Calculated properties

formula, symmetry, case, method, remark, result, experiment
monoclinic W3HfSi3Ge, Pm, -, DFT (PBEsol), doubtful: it includes the strain energy of another functional's geometry, formation energy -0.17 eV per atom, -
trigonal CdZn2O3 (cadmium zinc oxide), P3m1, -, DFT (r2SCAN), -, ρ_calc 6.061 g cm⁻³; mean distance to the closest neighbouring atom 2.014 Å; cell parameter a 3.335 Å; length of lattice vector c 16.57 Å; average distance from the Cd site to its 4 nearest neighbors 2.168 Å, -
monoclinic VNbO5 (vanadium niobium oxide), Pm, "(001)-plane biaxial strain: +1.6%, cell clamped out of plane", DFT (PBE), -, calculated band-gap energy 0.65 eV, -
ZrGeO4, P-4m2, -, DFT (PBE), without LO-TO splitting, highest optical phonon frequency at Γ 674 cm⁻¹, "ZrGeO4 (I41/a): highest zone-centre phonon = 802 cm⁻¹ (powder, Raman spectroscopy)"